Calculated properties

ordered Hf0.5Zr0.5O2 (space group Pmmn, orthorhombic), (010) surface, 7.2 Å thick film / PBEsol / theoretical VBM–CBM gap: 3.5 eV
ZrPtS2Se2 (space group Pm, monoclinic), nanosheet, 2L / HSE06@PBE / theoretical VBM–CBM gap: 0.9 eV
HfO2, (100) film, about 7 Å thick / revPBE / theoretical VBM–CBM gap: 3.6 eV
monoclinic silver carbonate / r2SCAN / theoretical VBM–CBM gap: 0.8 eV; vs measured: band gap 2.5 eV (monoclinic)
hexagonal zinc telluride (space group P6_3mc, hexagonal) / GLLB-SC / theoretical VBM–CBM gap: 2.1 eV; vs measured: ZnTe (P63mc): band gap 2.3 eV (nanostructure, micro-photoluminescence of single nanowires at room temperature)
LiSrSbS3 (space group P2_1/c, monoclinic), (001) surface, 12.1 Å thick film / HSE06@PBE / theoretical VBM–CBM gap: 2.5 eV
TaCu (space group R-3m, rhombohedral) / LDA / theoretical VBM–CBM gap: 0.0 eV
Sn3GeO8 (space group Immm) / LDA / theoretical VBM–CBM gap: 1.1 eV